Calculated properties

Formula & Symmetry & System & Functional & Remark & Result & experiment \\
\hline
tetragonal PbTiO3 & - & neutral vacancy on the O sublattice (V_O) (1-fold site), simulation box of 30 atoms & PBEsol & - & mean outward shift of the defect site's first shell of neighbours 0.418 Å; largest shift of a host atom 0.544 Å & - \\
Ru3Rh & Pmmn, orthorhombic & - & PBE & - & lattice constant a 2.722 Å; lattice constant b 4.303 Å; lattice constant c 9.434 Å; density 12.20 g/cm³; mean distance to the nearest neighbour 2.663 Å; shortest distance between two atoms 2.660 Å & - \\
Cu2SO4 & Fddd & - & rVV10 & - & volume 13 Å³ per atom & - \\
Ta2HfNbCo6Ga2 & P3m1, trigonal & - & PBE & - & density 11.49 g/cm³; mean distance to the nearest neighbour 2.518 Å; lattice constant a 4.939 Å; lattice constant c 7.708 Å; mean distance from Nb to its 16 nearest neighbours 2.874 Å; mean distance from Hf to its 16 nearest neighbours 2.894 Å & - \\
beta-GaS & P63/mmc & sheet, 3 layers & HSE06@PBE & - & calculated band gap 2.6 eV & GaS (2H hexagonal, P63/mmc): band gap 2.7 eV (few layers, 5 layers, spectroscopic imaging ellipsometry) \\
MgAl2 & Cmmm, orthorhombic & (010) surface plane, thickness t = 6.3 Å & PET-OMat-S (machine-learned potential) & - & surface energy 0.7 J/m² & - \\
GaSb & I-4m2, tetragonal & (100) surface plane, thickness t = 16.3 Å & LDA (VWN) & doubtful: it includes the strain energy of another functional's geometry & surface energy 0.5 J/m² & - \\
MoSTe & R3m, rhombohedral & two-dimensional (2D) nanosheet, 1L & LDA & - & cleavage energy 0.3 J/m² & - \\
simple cubic Ge & - & neutral lattice vacancy (V_Ge), 32 atoms per supercell, pure elements as reference & PET-MAD-S 1.6 (machine-learned potential) & - & formation energy 0.6 eV & Ge (Fd-3m): vacancy formation energy 192.9 kJ/mol \\
SrZn13 & Fm-3c, cubic & - & PBE & - & density of states within about 0.4 eV of the Fermi level 0.145 states/eV per atom & - \\
Lu2TaNbO8 & P2, monoclinic & N substituting for O (N_O) (site 2 of 4), 1/16 substitution & r2SCAN+D3(BJ)-ATM & doubtful: it includes the strain energy of another functional's geometry & substitution energy 5.3 eV & - \\
MnCrFe8B4Si2 & I4/m, tetragonal & - & LDA & doubtful: it includes the strain energy of another functional's geometry & energy of mixing from MnFe4B2Si and CrFe4B2Si in the I4/mcm structure 2.266 meV/atom & - \\
Y2Tl5In & I4/mmm & neutral In vacancy, 32-atom cell, from the pure elements & PBE & - & formation energy 0.7 eV & - \\
HfSnO4 & P21/m, monoclinic & (010) surface plane, thickness t = 5.2 Å & SevenNet-0+D3(BJ) (machine-learned potential) & - & surface energy 1.8 J/m² & - \\
TaSi2 & - & (0001) film, about 9 Å thick & PBE & - & work function 4.3 eV & - \\
alpha-AuSe & C2/m & sheet, 1 layer & PBE+D3(BJ) & - & mean distance to the nearest neighbour 2.478 Å; height between the outermost atoms 4.920 Å; lattice constant a 3.796 Å; lattice constant b 11.94 Å & - \\